First-principles data

RhPdCu₆ in P4/mmm, no. 123, neutral antisite Rh on the Cu sublattice (next to 8 Cu, 2 Pd and 2 Rh), pure-element reservoirs, 32-atom supercell by r2SCAN meta-GGA => defect formation energy 0.40 eV
RbBa₂TaO₅ (100) surface in Immm, no. 71, 6.1 Å slab by r2SCAN meta-GGA => surface energy γ 0.82 J m-2
InGa₃Al₂N₆ (10-10) surface in P31m, no. 157, 9.6 Å slab by r2SCAN meta-GGA => surface energy γ 2.15 J m-2
Hf₂ZrN₂ (11-20) surface in R3m, no. 160, 11.2 Å slab by TASK => electron work function 3.10 eV
YbPb in P4/mmm, (101) surface, 5.5 Å film by r2SCAN+D3(BJ) (remark: doubtful) => DOS within ~0.2 eV of E_F 0.472 states/eV per atom
Sn2AgAu3In2Bi2 in P3m1 by PET-MAD-S 1.6 (machine-learned potential) (remark: doubtful: the cell and its end members may not have kept one structure) => alloy formation enthalpy from the P3m1 parent compounds SnAu₂InBi and SnAg₂InBi 3.253 meV per atom
HfNb₂TiO₈ in Cmm2, no. 35 by HSE06 hybrid DFT => DOS within ~0.4 eV of E_F 0.110 states/eV per atom, spin polarisation near the Fermi level 83.46 %, highest spin magnetic moment among all atomic sites 0.751 μ_B
BiSb₅SeTe₈ in Cm, no. 8, 2D sheet, 2-layer-thick film by rVV10 => energy of cleavage 0.40 J m-2
zircon-type scandium vanadate, W replacing Sc, 1 out of 6 by optB86b-vdW (remark: doubtful: it includes the strain energy of another functional's geometry) => substitution energy 6.45 eV
Al₅As₃Sb₂ in Cm, no. 8, Sn replacing Sb (site 1 of 2), 1 out of 6 by DFT (PBEsol) => substitution energy 1.12 eV
PbTe (lead telluride) in Cmcm, no. 63 by r2SCAN-L => average volume per atom 35.6 Å³/atom [observed: PbTe (Fm-3m): volume 33.73 Å³/atom (diffraction)]
Nb₃Te₄ in P6₃/m, no. 176 by HSE12s => DOS within ~0.4 eV of E_F 0.297 states/eV per atom
TiMnRh₂ in P4/mmm, no. 123, Ni replacing Mn, 1 out of 8 by r2SCAN meta-GGA => substitution energy 1.24 eV
CdHgZn₅Te₇ in R3m, no. 160, neutral Zn vacancy (site 5 of 5), supercell size: 42 atoms by r2SCAN meta-GGA => theoretical widest band gap in the vicinity of the Fermi level 0.807 eV, theoretical HOMO-LUMO energy gap ΔE_HL 0.000 eV
Al₅P₂Sb₃ (100) surface in Imm2, no. 44, 8.3 Å slab by r2SCAN meta-GGA => IP 5.42 eV
Ta3WMo8 in P1, neutral Ta vacancy (site 1 of 3), 24-atom cell, from the pure elements by r2SCAN+SOC (remark: doubtful: it includes the strain energy of another functional's geometry) => defect formation energy 4.43 eV
Fe₆Ga (0001) surface in R-3m, no. 166, 11.4 Å slab by DFT (PBEsol) => surface energy γ 3.22 J m-2
UCu₂Ge₂ (100) surface in I4/mmm, no. 139, 4.0 Å slab by DFT (PBEsol) => DOS within ~0.2 eV of E_F 1.535 states/eV per atom, spin polarisation near the Fermi level 76.14 %, highest spin magnetic moment among all atomic sites 2.258 μ_B
Ag₂GaAl₆ in C2/m, no. 12, neutral interstitial Ne atom, pure-element reservoirs, 27-atom supercell by r2SCAN+SOC (remark: doubtful: it includes the strain energy of another functional's geometry) => defect formation energy 3.49 eV
Sc₂Ti₂Sn₂N in I4/mmm, no. 139 by DFT-LDA => DOS within ~0.2 eV of E_F 0.783 states/eV per atom
V₄Mo₂MnFe in Pmm2, no. 25 by r2SCAN+rVV10 => average volume per atom 12.9 Å³/atom
In₂S₃ (indium sulfide) in Imm2, no. 44, (100) face, 11.8 Å slab by DFT (PBEsol) => theoretical band gap 1.63 eV [observed: bulk In2S3 (β, I41/amd): band gap 2.0 eV]
Zr₂InN in P2₁/m, no. 11, O replacing N, 1 out of 8 by HSE06 hybrid DFT => DOS within ~0.4 eV of E_F 0.426 states/eV per atom
YPd₅Si in P4/mmm, no. 123, Ni replacing Pd (12-fold site), 1 out of 20 by AM05 (remark: doubtful: it includes the strain energy of another functional's geometry) => substitution energy 1.05 eV